Simulation summary

CsCoFeSe₃ (Ama2)
functional: r2SCAN+rVV10
calculated density: 4.93 g/cm³
ΔE vs. competing phases: 24 meV/atom
crystal binding energy relative to isolated atoms: 3.86 eV per atom

TlLaO₃ (P2₁/m)
functional: HSE06
calculated energy band gap: 2.33 eV

MnReCl6 (P312)
functional: r2SCAN+U
calculated density: 3.58 g/cm³
ΔE vs. competing phases: -32 meV/atom

Li₂HgCl₄ (I-42m)
functional: HSEsol
calculated minimum direct band gap: 4.41 eV
calculated Eg (with SOC): 4.38 eV
calculated density: 3.45 g/cm³
ΔE vs. competing phases: 34 meV/atom

Cu₃BrCl₂ (I4/mmm)
functional: HSE06
calculated energy band gap: 2.10 eV

semi-Heusler MnCuSb
functional: PBE
calculated energy band gap: 0.00 eV
expt.: band gap 0 eV (a metal, no gap)

Sr₂CoN₂ (I4/mmm)
functional: r2SCAN
volume: 18.5 Å^3/atom

(C3N3Cl3)(Cl2)2 (Cm)
functional: r2SCAN+D4
calculated minimum direct band gap: 3.22 eV

Cs2Hf4O9 (P21/m)
functional: r2SCANh
calculated minimum direct band gap: 5.38 eV
calculated Eg (with SOC): 5.30 eV
calculated density: 6.97 g/cm³
ΔE vs. competing phases: 19 meV/atom

ordered In₁.₅Al₀.₅F₃ (Immm)
functional: r2SCAN
volume: 17.8 Å^3/atom

Ni₃O₄ (Cmmm), transition: Néel
functional: r2SCAN+U fit to orders, Monte Carlo
Néel temperature from energy mapping: 293 K

RbSbO₂ (C2/c)
functional: r2SCAN+rVV10
volume: 20.2 Å^3/atom

RuOsTe₄ (P2₁/c)
functional: r2SCAN
net magnetic moment μ: 0.00 μ_B/atom

KLaO₂ (R-3m)
functional: r2SCAN+rVV10
G-modulus: 40 GPa
Young modulus: 102 GPa

ZrMnGe (Pnma)
functional: PBE
maximum magnetic moment on an individual atom: 2.67 μ_B
saturation magnetization: 0.00 T
magnitude of the spin polarisation of the Fermi-level density of states: 0.0 %
energy gain of the FM state over the most stable alternative spin configuration: -65 meV per magnetic atom

HeCoF₃ (P4/mbm), transition: Néel
functional: r2SCAN+U fit to orders, Monte Carlo
Néel temperature from energy mapping: 567 K